Computed values

1. BaAl4O7 (barium aluminum oxide) [P6_3/m, No. 176]: HISS calculated energy band gap 7.4 eV
2. L12 Ir3Nb, Ir-site Rh, substitution level 1/24: v2-sregTM electronic DOS in a window of about ±0.4 eV centered on the Fermi energy 0.426 states/eV per atom
3. HfZr3STe7 [P3m1], Ti substituting for Hf, 1 in 4: HSE06+D3(BJ) electronic DOS in a window of about ±0.4 eV centered on the Fermi energy 0.205 states/eV per atom
4. AuZn5 intermetallic [P2_1/m, No. 11]: DFT (PBEsol) atomic volume 15 Å³/atom
5. Bi2GeTe4 [R-3m, No. 166], Bi-site Nb, substitution level 1/8: rev-vdW-DF2 total magnetic moment per cell 1.993 Bohr magnetons, maximum site-projected spin moment 1.254 Bohr magnetons
6. Ta2Nb2Se3S3 [Pm]: HISS+SOC electronic DOS in a window of about ±0.4 eV centered on the Fermi energy 0.275 states/eV per atom, enthalpy of mixing ΔH_mix from the Pm end members Nb4Se3S3 and Ta4Se3S3 -6.473 meV/atom
7. Zr2Ti3NbN6 (zirconium titanium niobium nitride) [P3m1, No. 156], neutral Nb antisite on the Ti site (site 3 of 3), 48-atom host supercell: HSE06 hybrid DFT (remark: doubtful: the cells may differ in a second way, such as a distortion that only some of them made, so their differences needn't come from the stated change) electronic DOS in a window of about ±0.4 eV centered on the Fermi energy 0.304 states/eV per atom
8. orthorhombic BrTl, sheet, 2L: rev-vdW-DF2 cleaving energy 0.3 J m-2
9. Cu7Al3 intermetallic [C2/m, No. 12], (110) face, slab thickness = 10.7 Å: r2SCAN meta-GGA electronic DOS in a window of about ±0.2 eV centered on the Fermi energy 0.310 states/eV per atom
10. Nb3Ru4Al intermetallic [P4/mmm, No. 123], (110) face, slab thickness = 8.7 Å: HSE06 hybrid DFT (remark: doubtful) electronic DOS in a window of about ±0.2 eV centered on the Fermi energy 0.357 states/eV per atom
11. SrNb2O6 (strontium niobium oxide) [C2/m, No. 12]: HSE06 hybrid DFT calculated energy band gap 5.2 eV [observed: SrNb2O6 (P21/c): band gap 4.18 eV (powder, UV-vis diffuse reflectance absorption edge)]
12. Ba2BiTaO6 [R-3], Hf substituting for Ba, 1 in 8: HSE06 hybrid DFT calculated widest gap in the density of states around E_F 2.575 eV, calculated gap between the highest occupied and lowest unoccupied levels 1.712 eV [observed: Ba2BiTaO6 (R-3): band gap 3.2 eV (film, 40 nm, optical absorption)]
13. A15 InNb3, Nb-site Zr, substitution level 1/24: r2SCAN meta-GGA electronic DOS in a window of about ±0.4 eV centered on the Fermi energy 1.162 states/eV per atom
14. SrAgO2 (strontium silver oxide) [C2/m, No. 12], Ag-site Pt (10-fold site), substitution level 1/6: DFT (PBEsol) energy of substitution -0.6 eV
15. Ti3Ni4 [R-3], Si substituting for Ti, 1 in 12: DFT (PBEsol) energy of substitution -0.6 eV
16. ZnO2 (zinc oxide) [Fm-3m, No. 225]: r2SCAN meta-GGA electronic DOS in a window of about ±0.4 eV centered on the Fermi energy 1.120 states/eV per atom
17. PtGaAl4 intermetallic [I4_1/amd, No. 141]: HSE06 hybrid DFT calculated energy band gap 0.0 eV
18. AlIn2Se3 [P1], sheet, 2 layers: TM ionization potential (IP) 5.8 eV
19. Hg3SSe2(100) surface [Cmc2_1, No. 36], slab thickness = 12.8 Å: r2SCAN meta-GGA electron affinity 4.9 eV
20. Heusler LiNi2Ge [Fm-3m]: r2SCAN meta-GGA cell length a 5.616 angstrom
21. PtIn2 intermetallic [I4/mcm, No. 140], (101) face, slab thickness = 8.5 Å: r2SCAN meta-GGA surface energy per unit area 0.8 J m-2
22. Mo4S5Se2Te [Pm], sheet, 1 layer: SCAN+rVV10 (remark: doubtful) ionization potential (IP) 5.5 eV
23. Mn3Fe3Co intermetallic [R3m, No. 160], (11-20) face, slab thickness = 4.9 Å: DFT (PBEsol) (remark: not the ground state; doubtful) electron work function 4.2 eV
24. SrLaIr2Ga2 [P-3m1], (11-20) surface, 8.6 Å film: r2SCAN+rVV10+SOC electron work function 3.1 eV